Calculated properties

LiBr (F-43m)
functional: LDA
computed smallest direct gap: 4.968 eV
experimental value: LiBr (NaCl structure, Fm-3m): band gap 7.6 eV

Cu2ZnSnS4 (I-4), +4.5% shear strain between [001] and [110]
functional: PET-MAD-S 1.6+D3(BJ) (machine-learned potential)
energy relative to the unstrained cell: 4.954 meV/atom
shear stress: 1.860 GPa

Al<sub>3</sub>PAs<sub>2</sub> (P3m1, no. 156), +1.5% [11-20]/[0001] shear strain
functional: PBE
mean distance to the nearest neighbour: 2.428 Å
shortest distance from Al to its first shell of neighbours: 2.387 Å
longest distance from Al to its first shell of neighbours: 2.480 Å

iridium nickel silicide Ir<sub>2</sub>NiSi<sub>6</sub> (Immm, no. 71)
functional: MACE-MPA-0 (machine-learned potential)
lowest optical phonon at the zone centre (negative if imaginary): 75.86 cm⁻¹

tantalum niobium carbide TaNb<sub>2</sub>C<sub>3</sub> (Immm, no. 71), -2.25% [001] uniaxial strain
functional: rev-vdW-DF2
density of states within about 0.2 eV of the Fermi level: 0.335 states/eV per atom
energy relative to the unstrained cell: 8.883 meV/atom
uniaxial stress, positive in tension: -11.57 GPa

sinoite (Si<sub>2</sub>N<sub>2</sub>O), biaxial ε<sub>∥</sub> = +1%, (001) plane
functional: SevenNet-l3i5+D3(BJ) (machine-learned potential)
volume: 12.1 Å³ per atom
experimental value: unstrained Si2N2O (Cmc21): volume 11.81 Å³/atom (diffraction)

AuAg<sub>3</sub> intermetallic (Pmmn, no. 59), +1.2% [010] uniaxial strain
functional: PBEsol
longest distance from Ag to its first shell of neighbours: 2.907 Å
mean transverse strain: -0.365 %

Ru4GeSi3 (R3)
functional: r²SCAN
remark: doubtful: the gap is so narrow that the bands may be inverted
electron effective mass: 1.16 electron masses

gallium aluminum antimonide GaAlSb<sub>2</sub> (Cm, no. 8)
functional: PET-MAD-S 1.6 (machine-learned potential)
volume: 29.2 Å³ per atom

bismuth manganese sulfide BiMnS<sub>3</sub> (C2/m, no. 12), biaxial ε<sub>∥</sub> = +2.25%, (010) plane
functional: rev-vdW-DF2
computed band gap: 0.47 eV

RhCo intermetallic (Pm-3m, no. 221)
functional: LDA
magnetic moment: 1.46 μB per atom

copper manganese oxide CuMnO<sub>2</sub> (P4/mmm, no. 123)
functional: CHGNet 0.3.0 (machine-learned potential)
bulk modulus: 135 GPa
experimental value: CuMnO2 (monoclinic distorted delafossite, C2/m): bulk modulus 116 GPa (powder, synchrotron XRD in diamond anvil cell)